DFT results

We ran PBE on a 2D slab of HfSeTe and found that its work function is 4.73 eV.
When In2Ga3AlSb3As3 [Cm] is calculated with r2SCAN, the mean bond length at the As site for 4-fold coordination is 2.540 Å and the mean bond length at the Sb site for 4-fold coordination is 2.705 Å.
We ran PBEsol on rock-salt tin monosulfide [#225] and found that its length of lattice vector a is 5.742 Å. Experiment gives it a = 5.8 Å (NaCl type, 298 K).
When a (001)-oriented surface of pyrite cobalt disulfide (thickness t = 8.1 Å) is calculated with PBE, the density of states N(E) averaged over approximately EF ± 0.2 eV is 0.466 states/eV per atom, the near-EF spin polarization is -12.84 % and the max. atomic spin moment ms is 0.392 μB.
We ran SevenNet-l3i5 (machine-learned potential) on a neutral missing O atom (V_O) (next to 4 Mg and 2 Zn) in ordered Mg0.75Zn0.25O [#65] (-1% biaxial strain in the (001) plane (cubic {110}), 32-atom supercell, referenced to the pure elements) and found that its formation enthalpy is 5.55 eV.
We ran PBE on a neutral missing Al atom (V_Al) (site 3 of 6) in Al8As7Bi [#25] (supercell of 32 atoms) (remark: doubtful) and found that its net spin magnetic moment per cell is 0.187 μB and its max. atomic spin moment ms is 0.024 μB.
When L10 NiPt is calculated with AM05 (remark: doubtful: it includes the strain energy of another functional's geometry), the mixing energy relative to Ni and Pt in the Fm-3m structure is -76.96 meV per atom.
When fluorite-type AuGa2 is calculated with PET-OMat-S (machine-learned potential), the cell volume per atom is 19.8 Å³ per atom. Measurements on it find a volume of 18.57 Å³/atom (diffraction).
When a C-on-N substitution (C_N) in w-boron nitride (1 in every 18 substituted) is calculated with PBE+D3 (remark: doubtful: it includes the strain energy of another functional's geometry), the ΔE_sub is 4.42 eV.
We ran PBEsol on Ga substituting for Zn in wurtzite ZnS [P63mc] (5.56% Ga) and found that its length of lattice vector a is 3.798 Å, its c-axis length is 6.234 Å, its ⟨d⟩ from the doped site to its 4 NNs is 2.452 Å and its atomic volume change ΔΩ/Ω0 is 1.344 %.
We ran r2SCAN on a neutral missing Al atom (V_Al) (site 4 of 4) in Ga4Al4P3As5 [#6] (supercell of 32 atoms) (remark: doubtful) and found that its net spin magnetic moment per cell is 1.065 μB.
When a (11-20)-oriented surface of ordered CdSe0.5Te0.5 [#156] (thickness t = 4.4 Å) is calculated with PET-OMAD-S (machine-learned potential), the surface energy is 0.22 J/m2.
When a neutral Sc vacancy in Lu3ScS4 [Pm-3m] (32-atom cell) is calculated with r2SCAN, the density of states N(E) averaged over approximately EF ± 0.4 eV is 0.396 states/eV per atom.
When Na2AgIn3S6 [#12] is calculated with PET-OMat-S (machine-learned potential), the cell volume per atom is 21.2 Å³ per atom.
We ran PBEsol on a (010)-oriented surface of ScVSi2 [#26] (thickness t = 5.0 Å) and found that its work function is 3.78 eV.
When Fe substituting for Mn (site 1 of 2) in MgMn4O6 [P-1] (1 in 12) is calculated with r2SCAN+rVV10 (remark: doubtful: it includes the strain energy of another functional's geometry), the ΔE_sub is 1.27 eV.
We ran PBE on a (100)-oriented surface of MoFeAl [#107] (thickness t = 5.7 Å) (remark: doubtful) and found that its density of states N(E) averaged over approximately EF ± 0.2 eV is 1.116 states/eV per atom.
When ZnSiAs2 [R3m] is calculated with PBE, the density of states N(E) averaged over approximately EF ± 0.4 eV is 0.171 states/eV per atom.
When Hg5S2Se2Te [#44] is calculated with PET-OMat-S (machine-learned potential), the formation energy from the elements is -0.15 eV atom⁻¹.
We ran MACE-MPA-0 (machine-learned potential) on a (110)-oriented surface of CrTiHfN3 [#107] (thickness t = 8.6 Å) and found that its surface energy is 1.15 J/m2.
We ran HSE06@PBE on InGaAl2N4 [#82] and found that its calculated maximum gap around the Fermi energy is 3.121 eV and its calculated electronic gap between occupied and empty levels is 3.121 eV.
We ran PET-OMAD-S (machine-learned potential) on La3ScGe3 [#187] (remark: doubtful: it relaxed to a cell whose proportions differ from the given one's by over 8%) and found that its formation energy from the elements is -0.71 eV atom⁻¹.
We ran PBE on a 2D slab of SbNbS4 [#10] (thickness of 2 layers) and found that its calculated energy gap is 0.00 eV.
We ran PBE on Ba2TiNbS6 [#164] (remark: doubtful: it includes the strain energy of another functional's geometry) and found that its formation energy from the elements is -1.74 eV atom⁻¹.
When a 2D slab of ordered W0.5Mo0.5O3 [#26] (1 ML) is calculated with rVV10, the cleaving energy is 0.45 J/m2.
When a (100) film of Ti2WSi6 (about 8 Å thick ({001} on the underlying tetragonal axes), with Ge for the outermost Si) is calculated with PBEsol, the density of states N(E) averaged over approximately EF ± 0.2 eV is 0.544 states/eV per atom.
We ran PET-OMat-S (machine-learned potential) on Nb4W2TaMo3 [#38] and found that its formation energy from the elements is -0.05 eV atom⁻¹.
We ran PBE+D3(BJ) on a 2D slab of PbZnSe2 [#160] (thickness of 4 layers) and found that its cleaving energy is 0.34 J/m2.
When the (100) surface of β-Ga2O3 [C2/m] (11.8 Å film) is calculated with PBE (remark: doubtful: it includes the strain energy of another functional's geometry), the surface energy is 0.39 J/m2.
When a 2D slab of GeBiSbTe4 [#160] (1 ML) is calculated with optB88-vdW (remark: doubtful), the electron affinity (EA) is 4.88 eV.
We ran PBE on a (010)-oriented surface of Ga4PAs2Sb [#8] (thickness t = 10.3 Å) and found that its mean nearest-neighbour (NN) spacing is 2.448 Å, its slab thickness d between the centres of the outermost atoms is 9.167 Å and its separation of the closest pair of atoms is 2.345 Å.
When the (010) surface of Ir2Se3 [Pbcn] (6.3 Å film) is calculated with PBE (remark: doubtful: it includes the strain energy of another functional's geometry), the surface energy is 1.01 J/m2.